First-principles data

cubic intermetallic MgAgZn₂ (#225), at 4 GPa
functional: DFT (PBEsol)
volume: 15.1 Å³ per atom

cubic barium zirconium tin oxide Ba₂ZrSnO₆ (#225)
functional: r2SCAN meta-GGA
calculated band-gap energy: 4.79 eV
measured: BaZr0.5Sn0.5O3 (alloy, Pm-3m): band gap 4.2 eV (UV-vis diffuse reflectance at room temperature)

rhombohedral CsGeCl3 (R3m), -0.75% uniaxial strain along [1-100]
functional: SevenNet-l3i5 (machine-learned potential)
volume: 34.6 Å³ per atom

Li2Mn3AlO8 (P2/c)
functional: r2SCAN meta-GGA
net spin moment: 0.71 μB/atom

monoclinic indium antimonide (#12)
functional: DFT-LDA
volume: 26.0 Å³ per atom
measured: InSb (F-43m): volume 33.85 Å³/atom (diffraction)

monoclinic MnBiS₂Cl (#12), +3% biaxial strain in the (001) plane, other dimensions held
functional: DFT (PBEsol)
average electron effective mass: 0.55 mₑ

tetragonal lead tin titanium oxide Pb₂SnTiO₆ (#99), +2.4% uniaxial strain along [110]
functional: DFT (PBE)
average electron effective mass: 0.54 mₑ

tetragonal barium hafnium lead oxide Ba₂HfPbO₆ (#123)
functional: r2SCAN meta-GGA
a-axis length: 4.232 Å
unit cell dimension c: 8.445 Å
crystal density: 8.304 g/cc
average nearest-neighbor distance ⟨dNN⟩: 2.271 Å
shortest center-to-vertex distance in the O coordination polyhedron: 2.057 Å
d_max from O to its first coordination shell: 2.165 Å

GeSi7 (Cm), at 1 GPa
functional: DFT (PBEsol)
d_max from Si to its first coordination shell: 2.389 Å
relative volume change: -1.069 %

β-germanium nitride (#176)
functional: RPBE
remark: doubtful: it includes the strain energy of another functional's geometry
heat of formation: 0.15 eV atom⁻¹
measured: Ge3N4 (phase not stated): formation enthalpy -15.1 kcal/mol (298 K)

monoclinic scandium tantalum niobium oxide Sc₂TaNbO₈ (#3), +2.4% uniaxial strain along [100], other dimensions held
functional: TPSS
orientationally averaged effective hole mass (harmonic average): 2.304 mₑ

monoclinic PtReSe₂Te₂ (#6)
functional: rev-vdW-DF2
volume: 23.0 Å³ per atom

hexagonal Sb₃NTe₃ (#189)
functional: PET-OMat-S (machine-learned potential)
volume: 32.4 Å³ per atom

Ga2AlSbAs2 (Cm)
functional: DFT-LDA
volume: 24.0 Å³ per atom

orthorhombic lanthanum yttrium tantalum oxide La₂YTaO₇ (#65)
functional: DFT (PBE)
orientationally averaged effective hole mass (harmonic average): 2.117 mₑ

cubic cadmium sulfide (#216)
functional: Stillinger-Weber (force field)
volume: 24.8 Å³ per atom
measured: volume 24.81 Å³/atom (diffraction)